How well do first-principles methods describe wurtz-kesterite Li2ZnSnSe4?

Band gap. Calculations give 1.55 eV with GGA-PBEsol, 3.27 eV with PBE0, 1.53 eV with vdW-DF-cx, 3.01 eV with G0W0 from r²SCAN, plus r²SCAN's shift by spin-orbit coupling, on the r²SCAN structure, 1.27 eV with rVV10, 2.48 eV with mBJ, 3.11 eV with G0W0 from r²SCAN, on the r²SCAN structure, 1.52 eV with DFT-LDA, 1.53 eV with GGA-PBE, 1.97 eV with SCAN, 1.61 eV with PBE+D3, 2.56 eV with HSE06, on the r²SCAN structure, 2.07 eV with r2SCAN meta-GGA and 2.73 eV with TASK, on the r²SCAN structure. Measurements give 2.0 eV (powder, diffuse reflectance) and 1.87 eV (monoclinic).

Density. Calculations give 4.4 g/cm³ with HSEsol, 4.28 g/cm³ with r2SCAN meta-GGA and 4.37 g/cm³ with r²SCAN+rVV10. Experiment gives 4.362 g/cm³ (monoclinic, calculated from X-ray cell).

Volume. Calculations give 24.89 Å³/atom with r2SCAN meta-GGA, 25.87 Å³/atom with BEEF-vdW, 23.42 Å³/atom with HSE06+D3, 24.86 Å³/atom with HSE06 hybrid DFT, 24.62 Å³/atom with r²SCAN0, 24.78 Å³/atom with r²SCANh, 23.36 Å³/atom with DFT-LDA, 26.98 Å³/atom with BLYP, 25.58 Å³/atom with GGA-PBE, 24.94 Å³/atom with PBE0, 24.67 Å³/atom with SCAN, 24.39 Å³/atom with GGA-PBEsol, 23.56 Å³/atom with revPBE+D3 and 24.43 Å³/atom with r²SCAN+rVV10. Experiment gives 24.45 Å³/atom (296 K, diffraction).